First-principles data

BN (space group F-43m) by DFT-LDA -> bulk modulus K 401 GPa [experiment: bulk modulus = 369 GPa (cubic)]
L21 ScPd2Ga by DFT (PBEsol) -> bulk modulus K 146 GPa
TiW2 (space group I4/mmm) by EAM (force field) -> bulk modulus K 221 GPa
ZB GaAs, biaxial ε∥ = +1.5%, (001) plane by DFT (PBEsol) -> bulk modulus K 65 GPa [experiment: unstrained GaAs (F-43m): bulk modulus = 75.5 GPa]
Li1 Pt5 (space group P6/mmm, #191) by DFT (PBEsol) -> bulk modulus K 187 GPa
W4Nb (space group R-3m) by r2SCAN meta-GGA -> bulk modulus K 289 GPa
Ga1 H1 Si1 Sr1 (space group P3m1, #156), biaxial ε∥ = +3.6%, (0001) plane by DFT (PBEsol) -> bulk modulus K 43 GPa
zinc-blende CuBr by DFT (PBEsol) -> bulk modulus K 55 GPa [experiment: bulk modulus = 36.6 GPa (powder, high-pressure neutron diffraction)]
Na1 S2 Y1 (space group R-3m, #166) by PET-OMAD-S (machine-learned potential) -> bulk modulus K 47 GPa
rock-salt CaTe (space group Fm-3m) by DFT (PBE) -> bulk modulus K 38 GPa [experiment: bulk modulus = 41.8 GPa (rocksalt)]
NiAs-type NiBi by DFT (PBEsol) -> bulk modulus K 106 GPa
epsilon-ZrH2 (space group I4/mmm) by DFT (PBE) -> bulk modulus K 133 GPa [experiment: bulk modulus = 125 GPa]
CsCl-type CsBr (space group Pm-3m, #221) by DFT (PBEsol) -> bulk modulus K 16 GPa [experiment: bulk modulus = 15.8 GPa]
ordered Sc0.5Ga0.5N (space group P3m1, #156) by DFT (PBEsol) -> bulk modulus K 157 GPa
O1 Se1 Zn2 (space group P-4m2, #115) by PET-OMAD-S (machine-learned potential) -> bulk modulus K 91 GPa
Hf1 N2 Nb1 (space group P-6m2, #187) by r2SCAN meta-GGA -> bulk modulus K 300 GPa
As1 Co1 S1 (space group P213, #198) by DFT (PBEsol) -> bulk modulus K 159 GPa
Ag1 Al2 Cu1 (space group P3m1, #156) by DFT (PBEsol) -> bulk modulus K 108 GPa
graphite (C) (space group P63/mmc, #194) by rev-vdW-DF2 -> bulk modulus K 160 GPa [experiment: bulk modulus = 33.8 GPa (graphite, 298 K, X-ray compression)]
Al1 Cu2 Li1 (space group Fm-3m, #225), at the lattice parameters of LiAg2Al by DFT-LDA -> bulk modulus K 35 GPa
Pd2 Si1 (space group Fm-3m, #225) by DFT (PBEsol) -> bulk modulus K 182 GPa
ordered Si0.875Ge0.125 (space group P-43m, #215) by DFT (PBE) -> bulk modulus K 85 GPa
WC-type MoP by PET-OMAD-S (machine-learned potential) -> bulk modulus K 218 GPa [experiment: bulk modulus = 213 GPa (WC-type hexagonal, powder, 300 K, high-pressure synchrotron XRD)]
IrPt3 (space group Pm-3m) by PET-OMAD-S (machine-learned potential) -> bulk modulus K 295 GPa
Ca1 F1 Sb1 Zn1 (space group P4/nmm, #129) by DFT-LDA -> bulk modulus K 62 GPa
W2NbC3 (space group P-6m2) by DFT (PBEsol) -> bulk modulus K 363 GPa
N1 Nb1 Ru1 (space group P4/nmm, #129) by DFT (PBEsol) -> bulk modulus K 308 GPa
Zn4Te3O (space group P-43m) by PET-OMAD-S (machine-learned potential) -> bulk modulus K 62 GPa
AlB2-type TaB2 by PET-OMAD-S (machine-learned potential) -> bulk modulus K 268 GPa [experiment: bulk modulus = 336.3 GPa (AlB2-type hexagonal, powder, equation of state from high-pressure X-ray diffraction)]
CuZn2O3 (space group I4/mmm) by SevenNet-l3i5 (machine-learned potential) -> bulk modulus K 175 GPa
rock-salt KI, 3 GPa by DFT (PBE) -> bulk modulus K 24 GPa [experiment: KI (Fm-3m) at ambient pressure: bulk modulus = 11.9 GPa (single crystal, 298 K, from single-crystal elastic constants)]
Ba1 Se3 (space group P-421m, #113) by PET-OMAD-S (machine-learned potential) -> bulk modulus K 35 GPa